DFT results

At the CHGNet 0.3.0 (machine-learned potential) level, D019 Fe$_{3}$Ga (biaxially strained by +3% in the (0001) plane) shows a volume of 12 Å³ per atom. Experiment gives unstrained Fe3Ga (Pm-3m) a volume of 12.67 Å³/atom (diffraction).

According to CHGNet 0.3.0+D3(BJ) (machine-learned potential), Sr$_{3}$Al$_{3}$Si$_{2}$SbO$_{14}$ (space group No. 150) has a volume of 13 Å³ per atom.

At the PBEsol level, PuGe (space group No. 62) (biaxially strained by +0.5% in the (100) plane) shows a volume of 22 Å³ per atom.

According to HSE06, MgIrF$_{6}$ (space group No. 148) has a volume of 13 Å³ per atom.

According to HSE06, rhombohedral BaBiO$_{3}$ (space group No. 148) has a volume of 16 Å³ per atom. Experiment gives it a volume of 16.58 Å³/atom (diffraction).

At the GFN1-xTB (tight binding) level, ZrS3 (space group P21/m) (remark: doubtful: it relaxed to a cell whose proportions differ from the given one's by over 8%) shows a volume of 19 Å³ per atom.

According to r2SCAN, TiPdSi (space group No. 129) has a volume of 15 Å³ per atom.

According to MACE-MPA-0 (machine-learned potential), Sc$_{2}$SbSe (space group No. 166) (biaxially strained by -2.4% in the (11$\bar{2}$0) plane) has a volume of 22 Å³ per atom.

According to HSE06+D3, RuO$_{4}$ (space group No. 15) (biaxially strained by -2% in the (001) plane) has a volume of 16 Å³ per atom.

At the PBEsol level, LaYO$_{3}$ (space group No. 148) (at p = 9 GPa) shows a volume of 15 Å³ per atom.

At the PBEsol level, La$_{4}$SeS$_{4}$ (space group No. 12) shows a volume of 28 Å³ per atom.

At the PBEsol level, scheelite-type SrMoO$_{4}$ (at p = 12 GPa) shows a volume of 13 Å³ per atom. Experimentally, SrMoO4 (I41/a) at ambient pressure has a volume of 14.59 Å³/atom (diffraction).

At the PBEsol level, Ti8Al4CN3 (space group P-3m1) (-2% uniaxial strain along [1-100]) shows a volume of 13 Å³ per atom.

At the r2SCAN+SOC level, PdRu$_{8}$ (space group No. 139) shows a volume of 14 Å³ per atom.

At the PBEsol level, L12 Pd$_{3}$Sn (space group No. 221) (biaxially strained by -1.5% in the (111) plane) shows a volume of 15 Å³ per atom. Experiment gives unstrained Pd3Sn (Pm-3m) a volume of 15.61 Å³/atom (diffraction).

At the SevenNet-0 (machine-learned potential) level, Al$_{2}$SnS (space group No. 122) shows a volume of 24 Å³ per atom.

At the SevenNet-0 (machine-learned potential) level, CaCoCuSi2 (space group I-4m2) shows a volume of 16 Å³ per atom.

According to HSE06, WRu$_{3}$CoSi$_{5}$ (space group No. 99) has a volume of 12 Å³ per atom.

According to HSEsol, TiZn$_{2}$Al$_{5}$ (space group No. 12) has a volume of 16 Å³ per atom.

At the r2SCAN level, Ir$_{7}$RhNi$_{2}$ (space group No. 156) (+1.5% strain applied along the [0001] axis) shows a volume of 14 Å³ per atom.

According to PBEsol, Ga$_{2}$AsBi (space group No. 122) has a volume of 27 Å³ per atom.

According to r2SCAN, Y2Cu4As5 (space group I4/mmm) (+0.8% uniaxial strain along [110]) has a volume of 18 Å³ per atom.

At the PBEsol level, MgPb$_{4}$S$_{4}$Se (space group No. 160) shows a volume of 25 Å³ per atom.

According to MACE-MPA-0 (machine-learned potential), Ag$_{4}$SiGeS$_{6}$ (space group No. 1) (+2% strain applied along the [100] axis) has a volume of 23 Å³ per atom.